We ran DFT (r2SCAN) on zircon-type hafnium orthosilicate (temperature: 300) and found that its phonon thermal conductivity along the c axis at 300 K from r2SCAN Boltzmann transport calculations is 21.63 W/mK. In the lab, HfSiO4 (I41/amd) shows a thermal conductivity of 13.3 W/(m K) (polycrystal, 97.6% dense, 303 K, laser flash and hot disk).